## AlGaF6 (aluminum gallium fluoride) in #148, +2.25% (0001) biaxial strain
PBE+D3 results
V/N: 11.5 A^3/atom

## monoclinic NaOH in P21/m, -1% biaxial strain in the (001) plane
DFT (PBEsol) results
elastic strain energy: 0.933 meV atom⁻¹
mean in-plane stress σ∥ (positive = tensile): -1.141 GPa

## PbSnO2 (lead tin oxide), two-dimensional crystal
DFT (PBEsol) results
remark: doubtful
conduction band minimum below the vacuum level: 3.16 eV

## HfO8Si2W in #44, (001) plane strained biaxially by +2%, remaining dimensions unchanged
HSE06@PBE results
calculated minimum direct band gap: 1.444 eV

## HfWO5 in Pmn21
TPSS results
remark: doubtful
harmonic mean of the directional hole effective masses: 4.506 m0

## C4HfSi4Sn in #160
DFT-LDA results
density of electronic states g(E) within roughly 0.2 eV on either side of the Fermi level: 0.267 states/eV per atom

## Se2Si in #194
PET-OMat-S (machine-learned potential) results
remark: doubtful: it includes the strain energy of another functional's geometry
E_form: 0.08 eV per atom
experiment: Se2Si (phase not stated): formation enthalpy = -0.6136 eV/atom (single crystal, 298.15 K, fluorine combustion calorimetry)

## RuFe2Pd intermetallic in #123
DFT (PBEsol) results
remark: not the ground state
magnetic moment: 1.83 μ_B/atom

## CNNaO in #160, uniaxially strained by +2.4% along [0001]
PET-OMat-S (machine-learned potential) results
V/N: 14.9 A^3/atom
experiment: unstrained CNNaO (R3m): volume = 13.93 Å³/atom (diffraction)

## C4Ge2Sn3Zr3 in #156
rev-vdW-DF2 results
density of electronic states g(E) within roughly 0.4 eV on either side of the Fermi level: 0.348 states/eV per atom

## α-Zr in P63/mmc, +2.25% shear strain between [0001] and [1-100]
EAM (force field) results
frequency of the lowest Γ-point optical mode (negative values denote imaginary frequencies): 88.86 1/cm

## tetragonal S2Si, uniaxially strained by -4.5% along [100]
SevenNet-l3i5 (machine-learned potential) results
remark: without LO-TO splitting
highest optical phonon frequency at Γ: 509 1/cm
experiment: unstrained S2Si (bulk chain structure of edge-sharing tetrahedra, Ibam): highest zone-centre phonon = 630 cm⁻¹ (Raman)